DFT results

We ran MACE-MPA-0+D3(BJ) (machine-learned potential) on Bi2OS2 (space group P4/nmm) (+3% biaxial strain in the (110) plane) and found that its V/N is 23 Å^3/atom.

When ZnSiN2 (space group P3m1, No. 156) is calculated with r2SCAN meta-GGA, the V/N is 10 Å^3/atom.

When SiCl4 (space group I-43m, No. 217) is calculated with CHGNet 0.3.0+D3(BJ) (machine-learned potential), the V/N is 31 Å^3/atom.

We ran r2SCAN+rVV10 on MgTe (space group R-3m, No. 166) (uniaxial strain ε = +2% along [11-20]) and found that its V/N is 33 Å^3/atom. Experimentally, unstrained MgTe (P63mc) has a volume of 32.42 Å³/atom (diffraction).

We ran HSE06 hybrid DFT on ZnPdCu2 (space group P4/mmm, No. 123) and found that its V/N is 13 Å^3/atom.

We ran HSE06 hybrid DFT on CaCuIn2 (space group Cmcm, No. 63) (at p = 2 GPa) and found that its V/N is 22 Å^3/atom. Experiment gives CaCuIn2 (Cmcm) at ambient pressure a volume of 22.09 Å³/atom (diffraction).

We ran r2SCAN meta-GGA on Cd3Sn2Te5 (space group C2/m) and found that its V/N is 30 Å^3/atom.

We ran PET-MAD-S 1.6 (machine-learned potential) on ordered Ga0.5Al0.5P0.5Sb0.5 (space group Pmm2, No. 25) ((010) plane strained biaxially by +3%) and found that its V/N is 26 Å^3/atom.

When AgGeBi (space group P3m1, No. 156) is calculated with HSE06 hybrid DFT (remark: doubtful: the cell's symmetry or starting geometry may have kept it from a lower structure), the V/N is 23 Å^3/atom.

When K3HCl2 (space group P-3m1, No. 164) (uniaxial strain ε = -0.75% along [11-20]) is calculated with DFT-LDA, the V/N is 25 Å^3/atom.

We ran PET-OMat-S (machine-learned potential) on MgZrCo4 (space group F-43m) and found that its V/N is 13 Å^3/atom.

When La3Te2S (space group C2/m, No. 12) is calculated with MACE-MPA-0 (machine-learned potential), the V/N is 31 Å^3/atom.

We ran r2SCAN meta-GGA on CaAuAs (space group P63mc, No. 186) (remark: doubtful) and found that its V/N is 23 Å^3/atom.

We ran PET-OMAD-S+D3(BJ) (machine-learned potential) on Cd3Hg2Se5 (space group R3m) and found that its V/N is 28 Å^3/atom.

We ran vdW-DF3-opt2 on ordered Cs0.5Rb0.5MgSb (space group P4mm, No. 99) and found that its V/N is 35 Å^3/atom.

We ran HSE06 hybrid DFT on NbRuAl (space group P-6m2, No. 187) and found that its V/N is 15 Å^3/atom.

When YAlO3 (space group Pnma) (+1.2% uniaxial strain along [100]) is calculated with SevenNet-l3i5 (machine-learned potential), the V/N is 11 Å^3/atom. In the lab, unstrained YAlO3 (P63/mmc) shows a volume of 12.34 Å³/atom (diffraction).

When CuAuCdGeTe4 (space group I-4, No. 82) is calculated with r2SCAN meta-GGA, the V/N is 30 Å^3/atom.

When ordered Sr0.5Ca0.5SnTe0.5S1.5 (space group Pm, No. 6) is calculated with DFT (PBEsol), the V/N is 27 Å^3/atom.

We ran r2SCAN+rVV10 on Ca2NiPtGa (space group Imm2, No. 44) (at p = 6 GPa) and found that its V/N is 19 Å^3/atom.

We ran DFT (PBEsol) on Ge4C (space group C2/m) and found that its V/N is 18 Å^3/atom.

We ran BEEF-vdW on NaGeSb (space group P3m1) and found that its V/N is 29 Å^3/atom.

When AgAuSn8 (space group C222, No. 21) ((100) plane strained biaxially by -2%) is calculated with BEEF-vdW (remark: doubtful: it relaxed to a cell whose proportions differ from the given one's by over 8%), the V/N is 27 Å^3/atom.

When Ca2MgSbAs (space group Cmc21) is calculated with DFT (PBEsol), the V/N is 26 Å^3/atom.